formula  space group  method  remark  result  measured
Sc(NO3)3·5H2O  P-1  r2SCAN+rVV10  -  electrons per atom (filled shells, Sc 3d) 1.1; band centre from the valence band top (filled shells, Sc 3d) -3.55 eV; electrons per atom (filled shells, N 2p) 1.8; band centre from the valence band top (filled shells, N 2p) -7.74 eV; electrons per atom (filled shells, H 1s) 0.4; band centre from the valence band top (filled shells, H 1s) -7.06 eV  -
Y2CuAl7  P4mm  r²SCAN  -  reflectance (450 nm) 60 %; reflectance (550 nm) 61 %; reflectance (633 nm) 62 %; reflectance (650 nm) 61 %  -
Sr5Mg2  C2/c  r²SCAN  -  nearest neighbours (Sr–Mg) 3.56 Å  -
Ag3NbSe4  P-43m  r2SCAN+rVV10  -  bulk modulus 24 GPa  -
Nb4GaC2  R-3m  r²SCAN  -  colour CIELAB (L*) 80; colour CIELAB (a*) -5; colour CIELAB (b*) 6; colour CIELAB (C*) 7  -
Ca4Hg3Sb  I4/mmm  r²SCAN  -  interband ε2 (3 eV) 7.1; interband ε2 (5 eV) 4.6  -
BiWO4  Cmcm  r2SCAN+U  -  mean Bader basin volume (Bi) 19.4 Å³; mean Bader basin volume (W) 9.7 Å³; mean Bader basin volume (O) 13.3 Å³  -
Sc8Ge3SiTe4  R-3m  r²SCAN  -  bulk modulus 72 GPa  -
RbKZrF6  P-31c  r²SCAN  -  mean Bader charge (Rb) 0.93 e; mean Bader charge (K) 0.91 e; mean Bader charge (Zr) 2.86 e; mean Bader charge (F) -0.78 e  -
BaPd6In6  Immm  r²SCAN  -  interband ε2 (0.5 eV) 124; interband ε2 (0.75 eV) 52; interband ε2 (1 eV) 34; interband ε2 (1.25 eV) 24; interband ε2 (1.5 eV) 19; interband ε2 (2 eV) 16  -
Au6Zn2Ga  C2/m  r²SCAN  -  states at Fermi level with spin-orbit coupling 0.28 per eV per atom  -
Tb3CoGaS7  P6_3  r²SCAN  -  volume 21 Å³ per atom  volume = 20.37 Å³/atom (173 K, diffraction)
VMnFe4  P2/c  r²SCAN  -  mean Bader charge (V) 0.74 e; mean Bader charge (Mn) 0.26 e; mean Bader charge (Fe) -0.25 e  -
CaLaPd4Sn2  P-6m2  r²SCAN  metallic, and in good metals electrons carry most of the heat  bulk over shear modulus 2.26; longitudinal sound speed 3.84 km/s; transverse sound speed 2.03 km/s; mean sound speed 2.27 km/s; Debye temperature 243 K; minimum lattice thermal conductivity 0.57 W/(m K)  -
Cu4Au4In  I4/m  r²SCAN  -  volume 16 Å³ per atom  -
Mg2PdAg  Fm-3m  r²SCAN  -  interband ε2 (3 eV) 6.5; interband ε2 (5 eV) 3.5  -
ScCoSn  P4/nmm  r²SCAN  -  largest spin moment within a sphere 1.43 μB  -
Ti2IrS6  C2/m  r2SCAN+rVV10  -  mean Bader basin volume (Ti) 8.6 Å³; mean Bader basin volume (Ir) 15.1 Å³; mean Bader basin volume (S) 23.1 Å³  -
La8CoAl2  C2/m  r²SCAN  -  shear modulus 18.5 GPa; Young's modulus 48.1 GPa; Poisson ratio 0.30; density 6.17 g/cm³; hydrostatic bulk modulus 40.0 GPa; universal anisotropy index 0.29  -
Ni2(SeO3)F2  Pnma  r2SCAN+U  -  electrons per atom (filled shells, Ni 3d) 8.2; band centre from the valence band top (filled shells, Ni 3d) -2.33 eV; electrons per atom (filled shells, Se 4p) 2.1; band centre from the valence band top (filled shells, Se 4p) -4.80 eV; electrons per atom (filled shells, O 2p) 5.0; band centre from the valence band top (filled shells, O 2p) -2.97 eV  -
Ag3PdCl7  Cm  r2SCAN+rVV10  -  electron density of states mass 1.1 m_e; effective density of conduction states at 300 K 3e+19 per cm³; distance to the next conduction band 0.46 eV; hole mass 6.9 m_e; hole density of states mass 14 m_e; effective density of valence states at 300 K 1.3e+21 per cm³  -
SrPdAl3  Cmcm  r²SCAN  -  width of hyperbolic range 0.00 eV; mean interband ε2 from 800 to 2500 nm 40  -
K2SrCaF6  P21/c  r²SCAN  -  field gradient Vzz (K) -1.39 ×10²¹ V/m²; field gradient's asymmetry (K) 0.56; quadrupole coupling size (K) 2.03 MHz; highest NQR line (K) 1.07 MHz; field gradient Vzz (Sr) 1.81 ×10²¹ V/m²; field gradient's asymmetry (Sr) 0.46  -
AcH2F6  C2/m  r²SCAN  -  distance to the valence top of the other spin 0.23 eV  -